First-principles data

crystal & symmetry & system & functional & result & experiment \\
\hline
Ca₃ZrTi₂O₉ (calcium zirconium titanium oxide) & No. 123 & - & GGA-PBEsol & cell volume per atom 12.2 Å3/atom & - \\
tetragonal rutile SnO₂ & - & - & WC & computed min. direct gap 0.539 eV & band gap = 3.6 eV (300 K, optical) \\
Mn2NiTeO6 & P21/c & - & PBE+U & magnetic moment 0.00 μ_B/atom & - \\
Cu & - & - & MACE-MPA-0 (machine-learned potential) & Hill-averaged shear modulus G_H 45.75 GPa; E_VRH 122.9 GPa; C11 157.6 GPa; C12 117.4 GPa; C44 78.56 GPa & shear modulus = 45.5 GPa (polycrystal, 293 K), Young's modulus = 120 GPa (hard drawn), C11 = 168.4 GPa (cubic, single crystal, 298 K), C12 = 121.4 GPa (single crystal, 300 K), C44 = 75.4 GPa (cubic, single crystal, 298 K) \\
SnReSSe₃ & No. 156 & ε_biax = -3% in the (0001) plane & PBE+D3(BJ) & cell volume per atom 21.1 Å3/atom & - \\
Zr₃TiS₈ (zirconium titanium sulfide) & No. 215 & - & GGA-PBEsol & formation energy -1.33 eV/atom & - \\
HfNb₂CN₂ & No. 156 & - & GGA-PBE & N(E) within ~0.2 eV of E_F 0.421 states/eV per atom & - \\
ZrNbN₂ (zirconium niobium nitride) & No. 123 & ε_biax = +3.6% in the (001) plane & GGA-PBE & length of lattice vector a 3.302 Å; unit cell dimension c 4.443 Å; ρ 7.272 g/cm^3; average distance from each atom to its closest neighbor 2.222 Å; minimum first-shell distance around N 2.222 Å; maximum distance from N to its first-shell neighbors 2.335 Å & - \\